Calculated properties

According to HSE06, FeZnSn2O6 in R3 (remark: doubtful: the cell's symmetry or starting geometry may have kept it from a lower structure) has a theoretical VBM–CBM gap of 0.00 eV. According to HISS, Mg3Hg2SSe4 in R3m has an effective mass of electrons of 0.14 m0. At the PBEsol level, BaCa2La in P4/mmm, No. 123 shows a density of states within about 0.2 eV of the Fermi energy of 1.349 states/eV per atom, a mean carrier speed at the Fermi energy of 2.109 10⁵ m/s, a polycrystalline shear modulus in the Voigt-Reuss-Hill approximation of 10.15 GPa, an aggregate Young's modulus Y (VRH) of 25.49 GPa, an elastic modulus C11 of 26.11 GPa and an elastic modulus C12 of 11.80 GPa. According to HSE06, ordered Ge0.5Si0.5C in P-4m2, No. 115 has a theoretical smallest direct gap of 2.660 eV. At the LDA level, Cu3Sn in I4/mmm, No. 139 shows a density of states within about 0.2 eV of the Fermi energy of 0.245 states/eV per atom. At the LDA (VWN) level, Hf2CuAl in Amm2, No. 38 shows a theoretical VBM–CBM gap of 0.00 eV. At the MACE-MPA-0 (machine-learned potential) level, LaAuSi in P63mc, No. 186 (remark: doubtful) shows a volume of 23.5 Å³/atom. According to PBEsol, wurtzite zinc(II) sulfide in P63mc, No. 186 has a volume of 19.2 Å³/atom. In experiments on it, the volume is 19.81 Å³/atom (diffraction). At the HSE06 level, BaSrCa2Sb2O in I4mm, No. 107 (-3.6% equibiaxial strain in (001), other strain components zero) shows a theoretical VBM–CBM gap of 1.01 eV. According to LDA, ordered InP0.5Sb0.5 in R3m, No. 160 has a formation energy per atom of -0.10 eV/atom. According to HSE06, LaRu2GeAs in I4mm, No. 107 (remark: without LO-TO splitting) has a highest Γ-point phonon frequency of 287 cm-1. At the PBEsol level, alpha-Si3N4 in P31c (+4.5% shear strain between [0001] and [11-20]) shows an E_strained − E_unstrained of 8.209 meV/atom and a shear stress component of 5.560 GPa. According to r2SCAN+D3(BJ), Pt5S3Se5Te2 in P3m1, No. 156 (at 4 GPa) has a density of states within about 0.4 eV of the Fermi energy of 0.258 states/eV per atom. At the r2SCAN level, NaKS in P4/nmm shows a volume of 27.6 Å³/atom. At the WC level, TaNbWZn in I4/mmm, No. 139 shows a density of states within about 0.4 eV of the Fermi energy of 0.524 states/eV per atom. At the HSE06 level, Ti2CuZn in I4/mmm, No. 139 shows a density of states within about 0.2 eV of the Fermi energy of 0.800 states/eV per atom and a mean carrier speed at the Fermi energy of 4.166 10⁵ m/s.